First-principles data

In experiments on unstrained Al2C3Ti5 (R-3m), a = 3.064, c = 48.23 Å (powder, X-ray diffraction). Within PBE, Al2C3Ti5 (R-3m) (uniaxially strained by +0.5% along [0001]) is found to have a lattice constant a of 3.072 Å, a lattice constant c of 48.81 Å, a density of 4.111 g/cm³, a mean distance to the nearest neighbour of 2.264 Å, a shortest distance from C to its first shell of neighbours of 2.075 Å and a longest distance from C to its first shell of neighbours of 2.198 Å.